Computed values

Bi5AsSe3Te3 [P3m1] (+1% biaxial strain in the (0001) plane) was studied in PBE+D3(BJ), where its cell volume per atom equals 30 A^3/atom. CuAl2 [Amm2] (at 1.5 GPa) was studied in PBEsol, where its cell volume per atom equals 16 A^3/atom. Measurements on CuAl2 (I4/mcm) at ambient pressure find a volume of 14.96 Å³/atom (diffraction). B2 IrAl [Pm-3m] (-3% uniaxial strain along [111], other dimensions held) was studied in LDA, where its strain energy equals 18.56 meV per atom and its uniaxial stress (tension positive) equals -15.65 GPa. Within PBE, sperrylite (PtAs2) (remark: doubtful: it includes the strain energy of another functional's geometry) is found to have a formation energy per atom of -0.5 eV per atom. In experiments on it, the formation enthalpy is -175.7 kJ/mol (powder, 298 K, torsion effusion decomposition pressures).